Simulation summary

TaAu in #59 / MS-PBEl / formation energy: -0.17 eV per atom
Ta3In in P4/mmm / r2SCAN / average volume per atom: 18.7 A^3/atom
LaNi2Si in R-3m / r2SCAN / average volume per atom: 17.4 A^3/atom [measured: volume = 17.63 Å³/atom (293 K, diffraction)]
CaCo2SiSb in #107, (001) in-plane biaxial strain of +2.4%, no out-of-plane cell relaxation / MACE-MPA-0 (machine-learned potential) (remark: without LO-TO splitting) / maximum zone-center phonon frequency (no LO-TO splitting): 313 cm⁻¹
MgV2Rh3 in #123 / PBEsol / magnetic moment per atom: 0.04 μ_B/atom
CuInAl3GaO8 in #160, -0.5% isotropic strain within the (0001) plane / M06 / computed min. direct gap: 2.241 eV
chromium monophosphide in #109, same cell size and shape as VP / r2SCAN / magnetic moment per atom: 0.53 μ_B/atom
Ag2ZnSnS2Te2 in #42 / r2SCAN / formation energy: -0.34 eV per atom
FrCdCl3 in #221 / HSE06+BSE / 589 nm refractive index with excitonic contributions included: 2.022
Cs2MgH4 in #139, uniaxial strain ∥ [100]: +0.8% / AM05 (remark: without LO-TO splitting) / maximum zone-center phonon frequency (no LO-TO splitting): 990 cm⁻¹
niobium metal in #70 / HSE06 / electronic density of states near the Fermi level (within about 0.2 eV): 0.897 states/eV per atom / average Fermi velocity: 6.408 10⁵ m/s
Sr3BiO in #221 / PET-OMAD-S (machine-learned potential) / Voigt–Reuss–Hill shear modulus: 21.17 GPa / VRH-averaged elastic modulus E: 53.57 GPa / elastic stiffness c11: 57.32 GPa / elastic stiffness c12: 28.38 GPa / elastic stiffness c44: 27.32 GPa / Hill-averaged Poisson ratio: 0.265
ordered Hf0.5Zr0.5Mo in #123 / r2SCAN / ab-plane ρ × λ: 4.526 10⁻¹⁶ Ω m² / out-of-plane (c-axis) ρλ product: 4.227 10⁻¹⁶ Ω m²
Sc3Co2Ga in #123, uniaxial ε_[001] = -3.6%, ε⊥ = 0 / HSE06 / electronic density of states near the Fermi level (within about 0.2 eV): 0.333 states/eV per atom / spin polarisation near the Fermi level: 32.30 % / largest single-site spin moment (m_max): 1.632 μB / uniaxial stress (tension positive): -6.464 GPa
ordered HgSe0.5S0.5 in #12 / PBEsol / frequency of the lowest Γ-point optical mode (negative values denote imaginary frequencies): 14.10 cm⁻¹
MnCo4Ga3 in #166 / r2SCAN / magnetic moment per atom: 0.72 μ_B/atom